First-principles data

Q: What does HSE06 give for Mn3O4 (space group I41/amd) (remark: not the ground state)?
A: The calculated widest gap near the Fermi level is 2.359 eV, the calculated gap between filled and empty levels is 2.359 eV and the largest spin moment on one atom is 4.061 μB.
Experiment gives it an ordered moment of 4.65 μB (for Mn, the largest, on the Mn²⁺ site, at 4.2 K, by neutron diffraction).

Task: estimate the rigid-ion Morse (force field) result for Sr3Zr2SnO9 (space group Cmmm).
Answer: shear modulus (Hill average) 97.35 GPa, Young's modulus (Hill average) 245.7 GPa, highest zone-centre vibration of the computed cell 915.0 cm⁻¹, Poisson's ratio (Hill average) 0.262, longitudinal speed of sound in a polycrystal 7.362 km/s and transverse speed of sound in a polycrystal 4.183 km/s

Q: What does PBE give for a (110) slab of InAs (indium(III) arsenide) (~9 Å thick, outermost As replaced by Sb)?
A: The electron affinity is 3.92 eV.

Q: What does PBE give for MoWGe2Si2 (space group C2/m)?
A: The lattice constant a is 8.723 Å, the lattice constant b is 3.281 Å, the lattice constant c is 6.570 Å, the density is 9.179 g/cm³, the mean distance to the nearest neighbour is 2.651 Å and the β of the conventional cell is 112.2 °.

Q: What does PBEsol give for AgAu2 (space group P-3m1)?
A: The lattice constant a is 2.880 Å, the lattice constant c is 7.034 Å, the density is 16.49 g/cm³, the mean distance to the nearest neighbour is 2.857 Å and the shortest distance between two atoms is 2.857 Å.

Q: What does r2SCAN give for a neutral Sn-on-Te antisite defect in NaCl-type tin monotelluride (32-atom supercell, Sn-rich conditions) (remark: doubtful)?
A: The formation energy is 0.69 eV.

Q: What does r2SCAN give for Zn3CdS2Se2(11-20) surface (space group P3m1) (8.0 Å slab) (remark: doubtful: it includes the strain energy of another functional's geometry)?
A: The surface energy is 0.34 J/m2.

Q: What does HSEsol give for Al3NPAs(11-20) surface (space group P3m1) (3.7 Å slab)?
A: The ionization potential is 6.06 eV.

Task: estimate the r²SCAN+D3(BJ) result for a sheet of In6Se5S (space group Cm) (1 layer).
Answer: cleavage energy 0.25 J/m2

Q: What does MACE-MPA-0 (machine-learned potential) give for GaInNAs(11-20) surface (space group P3m1) (5.7 Å slab)?
A: The surface energy is 0.53 J/m2.

Task: estimate the PBE+D3(BJ) result for a Ge-for-Sb substitution in Sb2Se2Te (space group R-3m) (1 in every 14, with +3% equibiaxial strain parallel to (0001) in the ordered crystal's frame).
Answer: substitution energy 0.39 eV

Task: estimate the rev-vdW-DF2 result for a two-dimensional crystal of FeCl2 (iron(II) chloride) (space group R-3m) (1L nanosheet).
Answer: density of states within about 0.2 eV of the Fermi level 0.802 states/eV per atom, spin polarisation near the Fermi level -100 % and largest spin moment on one atom 3.499 μB

Task: estimate the PBE0@PBE result for a two-dimensional crystal of SiC (carborundum) (space group P-6m2) (4 monolayers).
Answer: calculated band gap 3.21 eV
In experiments on bulk SiC (4H, P63mc), the band gap is 3.27 eV (298 K).

Q: What does PBE give for Ga4Al4N2As5P (space group Cm)?
A: The electron effective mass is 0.09 m_e.

Q: What does r2SCAN give for a N-for-O substitution (site 6 of 10) in VTa3O10 (space group Pm) (with 10% nitrogen)?
A: The net spin moment of the cell is 1 μB.

Task: estimate the r2SCAN result for the (110) surface of CdO (space group F-43m) (10.8 Å film).
Answer: calculated band gap 0.66 eV
Experiment gives bulk CdO (Fm-3m) a band gap of 0.8 eV.

Q: What does PBEsol give for inverse spinel magnesium gallium oxide (space group Imma)?
A: The calculated widest gap near the Fermi level is 2.637 eV and the calculated gap between filled and empty levels is 2.637 eV.

Task: estimate the LDA result for Na6O2BrCl (space group Fm-3m).
Answer: hole mass (harmonic mean over directions) 1.419 m_e

Task: estimate the r2SCAN result for rutile titania(110) surface (9.7 Å slab).
Answer: ionization potential 7.70 eV
Measurements on it find an ionisation energy of 7.67 eV (single crystal, (110) face, UPS work function plus XPS valence-band edge).

Task: estimate the MACE-MPA-0 (machine-learned potential) result for InAg3O2 (space group R-3m).
Answer: volume 19.6 Å³/atom

Task: estimate the r²SCAN+D4 result for chalcopyrite AGS.
Answer: formation energy -0.69 eV/atom
In experiments on it, the formation enthalpy is -302.8 kJ/mol, or -0.7846 eV/atom (298 K, EMF).

Task: estimate the PBE+D3 result for a N-for-O substitution (site 5 of 6) in Zn5MgO6 (space group Cm) (with 16.7% nitrogen) (remark: doubtful).
Answer: net spin moment of the cell 0.101 μB and largest spin moment on one atom 0.064 μB

Q: What does PBE+D3 give for a two-dimensional crystal of AlBN2?
A: The ionization potential is 5.42 eV.

Task: estimate the PBEsol result for a two-dimensional crystal of Mo2W2SeS3Te4 (remark: doubtful: it includes the strain energy of another functional's geometry).
Answer: energy of mixing from WMoS2Te2 and WMoSe2Te2 as such sheets -1.516 meV/atom

Q: What does PBE+D4 give for BaCa2NBi (space group P4/mmm) (remark: doubtful)?
A: The shear modulus (Hill average) is 34.99 GPa, the Young's modulus (Hill average) is 84.10 GPa, the Poisson's ratio (Hill average) is 0.202, the longitudinal speed of sound in a polycrystal is 4.214 km/s, the transverse speed of sound in a polycrystal is 2.576 km/s and the elastic Debye temperature is 279.7 K.

Task: estimate the PBEsol result for VSiC2(11-20) surface (space group R3m) (6.2 Å slab).
Answer: density of states within about 0.2 eV of the Fermi level 0.342 states/eV per atom

Task: estimate the r2SCAN result for NiFeB(010) surface (space group Ima2) (5.0 Å slab).
Answer: calculated band gap 0.00 eV

Q: What does PBE give for SnSiO4 (space group Cc)?
A: The volume is 21.5 Å³/atom.

Q: What does rev-vdW-DF2 give for the (001) surface of tetragonal WSi2 (space group I4/mmm) (15.7 Å film) (remark: doubtful: it includes the strain energy of another functional's geometry)?
A: The surface energy is 2.73 J/m2.

Q: What does PBE give for MoO3 (space group P4/nmm) (remark: doubtful)?
A: The elastic constant C44 is 31.37 GPa, the Poisson's ratio (Hill average) is 0.192, the longitudinal speed of sound in a polycrystal is 5.947 km/s, the transverse speed of sound in a polycrystal is 3.671 km/s and the elastic Debye temperature is 490.1 K.
Experimentally, MoO3 (Pnma) has a Debye temperature of 340 K (calorimetric, specific heat).

Q: What does PBEsol give for GaNi6Si (space group P4/mmm)?
A: The lattice constant a is 3.496 Å and the lattice constant c is 6.989 Å.

Task: estimate the PBEsol result for the (100) surface of CaN2 (space group I4/mmm) (7.1 Å film).
Answer: work function 2.54 eV